First-principles data

Li3Tl (Fm-3m), neutral O interstitial, 32-atom cell, Li-rich
functional: r²SCAN
E<sub>form</sub>: -3.6 eV

CO<sub>5</sub>Ti<sub>4</sub> (P-1), point defect V<sub>O</sub><sup>0</sup> (site 3 of 3), 30-atom simulation cell
functional: GGA-PBEsol
density of states N(E) averaged over approximately E<sub>F</sub> ± 0.4 eV: 0.372 states/eV per atom

CNS<sub>2</sub>Y<sub>4</sub> (P-3m1), point defect C<sub>S</sub><sup>0</sup>, 32 atoms per supercell, pure elements as reference
functional: OFR2
remark: doubtful: it includes the strain energy of another functional's geometry
E<sub>form</sub>: 5.0 eV

Ag<sub>2</sub>MgS<sub>4</sub>Ti (I-4), point defect P<sub>S</sub>, on 1 of 16 sublattice sites
functional: HSE
substitution energy: 2.5 eV

O<sub>6</sub>Ti<sub>3</sub>V (Pm), point defect Va<sub>O</sub><sup>0</sup> (site 5 of 6), 30 atoms per supercell, pure elements as reference
functional: r²SCAN
remark: doubtful: it includes the strain energy of another functional's geometry
E<sub>form</sub>: 5.7 eV

perovskite GeO<sub>3</sub>Zn (Pnma), point defect S<sub>O</sub> (4-fold site), on 1 of 24 sublattice sites
functional: DFT-LDA
remark: doubtful: it includes the strain energy of another functional's geometry
substitution energy: 4.0 eV

BeZn3O4 (Pmn21), Ag substituting for Zn (site 1 of 2), 1 in 12
functional: r²SCAN
substitution energy: 4.0 eV

Pd<sub>3</sub>PtSr<sub>2</sub> (R-3m), point defect V<sub>Pd</sub><sup>0</sup>, 24 atoms per supercell, pure elements as reference
functional: HSE
remark: doubtful: it includes the strain energy of another functional's geometry
E<sub>form</sub>: 1.9 eV

Rb3MgH5 (I4/mcm), Na substituting for Rb (8-fold site), 1 in 12
functional: r²SCAN
substitution energy: 0.4 eV

Mg3Y3PtCu2 (P-62m)
functional: r²SCAN
mean atomic volume: 21 Å³ per atom

C<sub>2</sub>N<sub>4</sub>TaZr<sub>5</sub> (P-6m2), point defect V<sub>C</sub><sup>0</sup>, 48-atom simulation cell
functional: HSE
density of states N(E) averaged over approximately E<sub>F</sub> ± 0.4 eV: 0.211 states/eV per atom

B2 PtAl (Pm-3m), (110) surface, 6.5 Å film
functional: GGA-PBEsol
theoretical band gap: 0.0 eV
measured: bulk PtAl (P213): band gap = 0 eV (a metal, no gap)

Ir<sub>2</sub>La<sub>2</sub>P<sub>3</sub>Pt<sub>2</sub> (I-4m2), point defect As<sub>P</sub> (5-fold site), on 1 of 12 sublattice sites
functional: HSE
density of states N(E) averaged over approximately E<sub>F</sub> ± 0.4 eV: 0.243 states/eV per atom

MnFe3Sn2F12 (C2)
functional: HISS
largest atomic spin magnetic moment: 4.445 μ_B

FrLuSe<sub>2</sub> (R-3m), (11-20)-oriented surface, 8.2 Å thin film
functional: mBEEF
IP: 4.5 eV

Ca<sub>5</sub>Ga<sub>2</sub>Mg (Fmmm), point defect Ga<sub>Ca</sub><sup>0</sup> (14-fold site), 32 atoms per supercell, pure elements as reference
functional: MACE-MPA-0 (machine-learned potential)
E<sub>form</sub>: 0.0 eV

AgCl<sub>3</sub>Mg (R-3), (11-20)-oriented surface, 6.5 Å thin film
functional: SOGGA
IP: 6.9 eV

CInYb<sub>3</sub> (Pm-3m)
functional: r²SCAN
remark: doubtful
lattice parameter a: 4.888 angstrom

Ag3GeS4 (I-42m), P substituting for S, 1 in 16
functional: GGA-PBEsol
density of states N(E) averaged over approximately E<sub>F</sub> ± 0.4 eV: 0.490 states/eV per atom

Cu3AsS4 (I-42m), Sn substituting for Cu (site 1 of 2), 1 in 12
functional: HSE
remark: doubtful: it includes the strain energy of another functional's geometry
substitution energy: 1.7 eV

AuCa<sub>2</sub>Pt (Fm-3m), point defect N<sub>i</sub><sup>0</sup>, 32 atoms per supercell, pure elements as reference
functional: r2SCAN+D3(BJ)-ATM
remark: doubtful
E<sub>form</sub>: -0.1 eV

As<sub>2</sub>PS<sub>3</sub>Y<sub>6</sub> (P-1), point defect V<sub>As</sub><sup>0</sup>, 36 atoms per supercell, pure elements as reference
functional: DFT-LDA
remark: doubtful: it includes the strain energy of another functional's geometry
E<sub>form</sub>: 3.8 eV

Pb3ZnSTeSe2 (Amm2)
functional: HSE
remark: doubtful: it relaxed to a cell whose proportions differ from the given one's by over 8%
E<sub>form</sub>: -0.5 eV per atom

Rb2P3 (Fmmm), neutral P vacancy (site 2 of 2), 30-atom cell
functional: HSE
remark: doubtful
theoretical max. energy gap near E<sub>F</sub>: 0.645 eV

C<sub>2</sub>SiTi<sub>3</sub> MAX phase, point defect Mg<sub>Si</sub>, on 1 of 8 sublattice sites
functional: r²SCAN
density of states N(E) averaged over approximately E<sub>F</sub> ± 0.4 eV: 0.311 states/eV per atom

Hf<sub>3</sub>Si<sub>2</sub> (P4/mbm), point defect Na<sub>Hf</sub> (6-fold site), on 1 of 18 sublattice sites
functional: vdW-DF-cx
remark: doubtful: it includes the strain energy of another functional's geometry
substitution energy: 3.3 eV

Ge<sub>2</sub>SSnTe<sub>2</sub> (P3m1), point defect V<sub>S</sub><sup>0</sup>, 24-atom simulation cell
functional: MS0
total spin magnetic moment of the cell: 0.049 μ_B
largest atomic spin magnetic moment: 0.005 μ_B

GeMgO<sub>3</sub> (P2<sub>1</sub>/m)
functional: r2SCAN+D3(BJ)
electron effective mass m*: 0.38 m_e

Pb4CdTeS4 (Immm)
functional: r²SCAN
E<sub>form</sub>: -0.6 eV per atom

AuCs<sub>5</sub>P<sub>2</sub> (R-3m)
functional: HSE
bulk modulus B: 17 GPa

CuGeLa<sub>3</sub>S<sub>7</sub> (P6<sub>3</sub>)
functional: GGA-PBEsol
E<sub>form</sub>: -1.6 eV per atom

Ga<sub>2</sub>S<sub>2</sub>Se<sub>2</sub>Sr (Cccm), point defect S<sub>Se</sub><sup>0</sup>, 42 atoms per supercell, pure elements as reference
functional: rev-vdW-DF2
remark: doubtful: it includes the strain energy of another functional's geometry
E<sub>form</sub>: -0.4 eV